Ge₂InSb₃Se₈ (space group C222) was studied in SCAN, where its density of states within about 0.4 eV of the Fermi level equals 0.231 states/eV per atom.
BaCdAs2O7 (space group P-1) (+3% biaxial strain in the (001) plane, other dimensions held) was studied in DFT (PBEsol), where its energy relative to the unstrained cell equals 11.08 meV/atom and its mean in-plane stress, positive in tension equals 3.810 GPa.
ordered FeSn₀.₅Si₀.₅ (space group P-6m2) was studied in DFT (PBEsol), where its formation energy equals -0.21 eV per atom.
vanadium disulfide (VS₂) (space group P-3m1) was studied in vdW-DF-C09, where its density of states within about 0.2 eV of the Fermi level equals 0.699 states/eV per atom and its mean Fermi velocity equals 3.345 10⁵ m/s.
Within PET-OMat-S (machine-learned potential), LiCl (space group P63mc) (+1.6% uniaxial strain along [0001]) is found to have a volume of 21.0 Å³ per atom. In experiments on unstrained LiCl (Fm-3m), the volume is 17.00 Å³/atom (diffraction).
Within DFT (PBEsol), RbAsTe2 (space group P4/mbm) (on the lattice of KAsTe2) is found to have a density of states within about 0.2 eV of the Fermi level of 0.683 states/eV per atom.
Cd₂MgTe₃ (space group P3m1) ((0001) biaxial strain, ε = -1%) was studied in DFT (PBEsol), where its strain normal to the (0001) plane equals 0.854 %.
Within SevenNet-l3i5 (machine-learned potential), NaFe4Sb12 (space group Im-3) (+3% biaxial strain in the (001) plane) is found to have an energy relative to the unstrained cell of 18.07 meV/atom and a mean in-plane stress, positive in tension of 3.951 GPa.
GeSi3 (space group P-4m2) (+1% biaxial strain in the (100) plane) was studied in PET-MAD-S 1.6 (machine-learned potential), where its lowest optical phonon at the zone centre (negative if imaginary) equals 140.1 cm⁻¹.
Within DFT (r2SCAN), GaBiAu₂O₄ (space group P-3m1) is found to have a density of 10.37 g/cm³, a mean distance to the nearest neighbour of 2.090 Å, a lattice constant a of 3.261 Å, a lattice constant c of 12.81 Å and a mean distance from the Au site to its 2 nearest neighbours of 2.052 Å.
rutile stannic oxide (at p = 5 GPa) was studied in PET-OMat-S (machine-learned potential), where its elastic constant C11 equals -405.9 GPa, its elastic constant C12 equals 808.4 GPa, its elastic constant C13 equals 148.4 GPa, its elastic constant C33 equals 397.8 GPa and its elastic constant C44 equals 89.69 GPa. In the lab, SnO2 (P42/mnm) at ambient pressure shows a C12 of 177 GPa (single crystal, ultrasonic pulse superposition), a C13 of 155.5 GPa (single crystal), a C33 of 449.6 GPa (single crystal) and a C44 of 103 GPa (single crystal, ultrasonic pulse superposition). In the lab, SnO2 (cassiterite (rutile structure), P42/mnm) at ambient pressure shows a C11 of 261.7 GPa (298 K).
Within DFT-LDA, ZrAl₂CaO₆ (space group R32) is found to have a hole mass (harmonic mean over directions) of 0.979 m_e.
Within DFT-LDA, SnCdO₂ (space group I4mm) is found to have a calculated band gap of 0.73 eV.
tantalum(V) oxide (Ta₂O₅) (space group Cmmm) ((100) biaxial strain, ε = -1%) was studied in HSE06@PBE, where its calculated band gap equals 3.97 eV. Measurements on unstrained Ta2O5 (Amm2) find a band gap of 4.0 eV (powder, diffuse reflectance).
Within revTPSS, TaCo₆GeSi (space group P-6) (spin polarisation off) is found to have a density of states within about 0.2 eV of the Fermi level of 1.229 states/eV per atom.
Within r²SCAN+rVV10, nickel thiophosphate (NiPS₃) (space group C2/m) is found to have a largest spin moment on one atom of 1.411 μB. In experiments on it, the ordered moment is 1.05 μB (monoclinic layered honeycomb, for Ni, quoted from earlier experiment).
LaBa₂SbO₆ (space group R-3) ((0001) biaxial strain, ε = +2%) was studied in DFT (PBE), where its lowest optical phonon at the zone centre (negative if imaginary) equals 66.22 cm⁻¹.
Within DFT (PBEsol), Si₂As₃PO₁₄ (space group P1) is found to have a lattice constant a of 4.494 Å, a lattice constant b of 6.492 Å, a lattice constant c of 7.387 Å, a density of 4.269 g/cm³, a mean distance to the nearest neighbour of 1.659 Å and a shortest distance from Si to its first shell of neighbours of 1.762 Å.
Within r²SCAN+rVV10, Al₃PAs₂ (space group Imm2) is found to have a formation energy of -0.65 eV per atom.
Within GLLB-SC, MoWS₂Se₂ (space group P3m1) (at p = 0.5 GPa) is found to have a calculated smallest direct gap of 1.526 eV. In experiments on MoWS2Se2 (alloy, P63/mmc), the optical gap is 1.74 eV (nanostructure, UV-Vis absorbance).
Within Tersoff (force field), ordered Si₀.₅Ge₀.₅ (space group Ama2) (uniaxial [100] strain of -0.8%) is found to have a lowest optical phonon at the zone centre (negative if imaginary) of 126.0 cm⁻¹.
Within GW (G0W0@PBE), gallium(III) nitride (GaN) (+3% biaxial (0001) strain at constant perpendicular cell length) is found to have a calculated band gap of 2.54 eV. As measured, unstrained GaN (P63mc) has a band gap of 3.39 eV (300 K).
9R Li (space group R-3m) (+2% uniaxial strain along [0001], other dimensions held) was studied in DFT (PBEsol), where its density of states within about 0.2 eV of the Fermi level equals 0.495 states/eV per atom and its mean Fermi velocity equals 7.754 10⁵ m/s.
GaInPAs (space group R3m) was studied in SevenNet-l3i5 (machine-learned potential), where its volume equals 25.0 Å³ per atom.
ZrRu₂SrO₆ (space group R32) (lattice parameters set to SrFe₂ZrO₆ values) was studied in DFT (PBEsol), where its density of states within about 0.2 eV of the Fermi level equals 0.656 states/eV per atom, its spin polarisation near the Fermi level equals -18.37 % and its largest spin moment on one atom equals 0.333 μB.
Within DFT (PBEsol), tetragonal cuprous mercuric iodide is found to have a formation energy of -0.38 eV per atom.
Within rev-vdW-DF2, ordered W₀.₅Mo₀.₅S₂ (space group Pm) is found to have a calculated smallest direct gap of 1.614 eV. Experiment gives W0.5Mo0.5S2 (alloy, P63/mmc) a smallest direct gap of 1.85 eV (photoluminescence).
GeSi₂O₆ (space group C2) (uniaxial [001] strain of +0.8%) was studied in DFT-LDA, where its volume equals 12.2 Å³ per atom.
Within DFT (PBEsol), NiAs-type chromium monotelluride (ferromagnetically ordered) is found to have a volume of 21.5 Å³ per atom. Experiment gives CrTe (P63/mmc) a volume of 21.31 Å³/atom (diffraction).
Fe₂ScLaO₆ (space group R32) was studied in DFT (PBEsol), where its density equals 6.144 g/cm³, its mean distance to the nearest neighbour equals 1.984 Å, its lattice constant a equals 5.335 Å, its lattice constant c equals 12.88 Å and its mean distance from the Sc site to its 3 nearest neighbours equals 2.064 Å.
A two-dimensional (2D) nanosheet of GeBiSbSe₄ was studied in MS2 (remark: doubtful: the gap is so narrow that the bands may be crossed or inverted), where its calculated smallest direct gap equals 0.494 eV.
NbZrHfS₆ (space group P3m1) was studied in DFT-LDA, where its calculated band gap equals 0.00 eV.